DFT results

Compound	Space group	System	experiment	Theory	Remark	Result
GeSi₂	C2/m	(001) in-plane biaxial strain of +1.5%	-	HSE06	-	calculated smallest direct gap 1.695 eV
TaVO₅	Pmm2	lattice fixed to that of TaNbO₅	-	HSE06	-	calculated band gap 1.99 eV
wurtzite aluminium antimonide	-	under biaxial strain of +2.4% in the (0001) plane, other dimensions fixed	unstrained AlSb (phase not stated): smallest direct gap 2.38 eV (25 K)	PBEsol	-	calculated smallest direct gap 0.661 eV
zinc germanium dinitride	P2₁/c	-	-	LDA	-	mean electron effective mass 0.22 m_e
sodium yttrium tetrafluoride	R3̄m	under uniaxial strain of +1.5% in the [0001] direction	-	PET-MAD-S 1.6 (machine-learned potential)	-	volume 14.0 Å³/atom
ordered ZnTe₀.₂₅Se₀.₇₅	R3m	-	-	PBEsol	-	density 5.481 g/cm³; mean distance to the nearest neighbour 2.458 Å; lattice constant a 4.064 Å; lattice constant c 39.79 Å; mean distance from the Te site to its 4 nearest neighbours 2.574 Å
Ag2CuSn	P3m1	-	-	PBEsol	doubtful	density of states within about 0.4 eV of the Fermi level 0.347 states/eV per atom
La8N4S3Se3	Pm	-	-	MACE-MPA-0 (machine-learned potential)	-	bulk modulus 57 GPa
Ti₄C₃N	Pm3̄m	under uniaxial strain of +1.5% in the [001] direction	-	PBEsol	-	density 5.106 g/cm³; mean distance to the nearest neighbour 2.129 Å; shortest distance from C to its first shell of neighbours 2.129 Å; longest distance from C to its first shell of neighbours 2.167 Å; mean transverse strain -0.266 %
γ-indium sesquiselenide	-	-	band gap 1.81 eV (γ)	r2SCAN+rVV10	-	calculated band gap 1.48 eV
Mo₃CrS₄Se₄	P3m1	-	-	GFN1-xTB (tight binding)	doubtful: it relaxed to a cell whose proportions differ from the given one's by over 8%; without LO-TO splitting	highest zone-center phonon frequency 395 cm-1
rock salt lithium bromide	Fm3̄m	-	Poisson's ratio 0.255 (NaCl structure, polycrystal, 298 K, Voigt-Reuss-Hill average of single-crystal constants, from single-crystal elastic constants), longitudinal speed of sound 3.62 km/s (298 K), transverse speed of sound 2.072 km/s (isotropic speed), Debye temperature 249 K (NaCl structure, 298 K, from elastic constants, from room-temperature elastic constants)	PBEsol	-	Poisson's ratio (Hill average) 0.230; longitudinal speed of sound in a polycrystal 3.866 km/s; transverse speed of sound in a polycrystal 2.290 km/s; elastic Debye temperature 279.3 K
Mn2BO3F	Pnma	-	-	PBE+U	-	volume 11.4 Å³/atom
MnFe2Co	Immm	-	-	PBEsol	-	net magnetic moment 1.95 μB/atom
KPrH₂	P3̄m1	-	-	MACE-MPA-0 (machine-learned potential)	without LO-TO splitting	highest zone-center phonon frequency 962 cm-1
ordered Sc₀.₇₅In₀.₂₅N	C2/m	-	-	SevenNet-0 (machine-learned potential)	-	volume 11.8 Å³/atom
ordered Ga₀.₂Al₀.₈As	R3m	-	-	PBE	-	volume 23.6 Å³/atom
ordered AgInSe₀.₅S₁.₅	C2	-	-	PBE0	-	calculated band gap 1.98 eV
HfTaCSi	R3m	-	-	r2SCAN	-	formation energy -0.58 eV/atom
LuCoMnO₄	R3m	-	-	PBE	-	net magnetic moment 0.98 μB/atom
CsAu₃Se₂	P3̄m1	(101̄0) in-plane biaxial strain of -2.25%	-	PBEsol	-	static dielectric constant 9.6
ordered Sn₀.₅Ge₀.₅O	P4/nmm	(001) in-plane biaxial strain of +4.5%	-	r2SCAN+rVV10	-	lowest optical phonon at the zone centre (negative if imaginary) -170.6 cm⁻¹
ordered ZnS₀.₂₅Se₀.₂₅Te₀.₅	R3m	-	-	PBE	-	hole mass (harmonic mean over directions) 0.198 m_e
MgTi11Si8	P4/m	-1.6% biaxial strain in the (001) plane	-	r2SCAN	-	density of states within about 0.4 eV of the Fermi level 0.686 states/eV per atom
ordered Sn₀.₂₅Si₀.₇₅O₂	P3m1	-	-	LDA	-	mean electron effective mass 0.79 m_e
ScHf₃	P6₃/mmc	-	-	WC	-	density of states within about 0.2 eV of the Fermi level 0.740 states/eV per atom
Co3Ni2Si10	R-3m	-1.6% biaxial strain in the (11-20) plane	-	PBE	-	volume 12.7 Å³/atom
Cu	Fm-3m	-	volume 11.81 Å³/atom (diffraction)	PBE	-	volume 12.0 Å³/atom
FeMoAs₂	Pmn2₁	(100) in-plane biaxial strain of -4.5%	-	PBEsol	-	density of states within about 0.2 eV of the Fermi level 0.632 states/eV per atom; spin polarisation near the Fermi level -56.36 %; largest spin moment on one atom 1.770 μB
W₂VS₄Se₂	Cm	-	-	PBE+D3(BJ)	-	formation energy -0.83 eV/atom
Y4Sb2Te3	P-43m	-	-	LDA	doubtful: the gap is so narrow that the bands may be crossed or inverted	calculated smallest direct gap 0.017 eV
WSe3	P4/ncc	-	-	r2SCAN	-	formation energy -0.16 eV/atom